Computed values

half-Heusler HfPdSn, pressurized to 1 GPa
functional: DFT-r2SCAN
unit-cell edge length a: 6.303 Å
crystal density: 10.71 g cm⁻³
⟨dNN⟩: 2.729 Å
minimum first-shell distance around Pd: 2.729 Å
maximum first-shell Pd–neighbour separation r_max: 2.729 Å
volumetric change: -0.715 %
lab value: HfPdSn (F-43m) at ambient pressure: a = 6.299 Å (diffraction)